How well do first-principles methods describe spinel Lu2CdSe4?

Lattice constant a. Calculations give 11.45 Å with PBEsol. Measurements give 11.5 Å (spinel) and 11.515 Å (experimental value from ICSD).

Density. Calculations give 6.9 g/cm³ with HSE06+D3, 6.888 g/cm³ with PBEsol, 6.68 g/cm³ with r2SCAN and 6.8 g/cm³ with r2SCAN+rVV10. Measurements give 6.7 g/cm³ (spinel) and 6.76 g/cm³ (spinel, X-ray density).